First-principles data

LC-ωPBE predicts that vacancy-ordered double perovskite cesium hexachlorotellurate has an average volume per atom of 33 Å³ per atom. In the lab, it shows a volume of 31.69 Å³/atom (diffraction).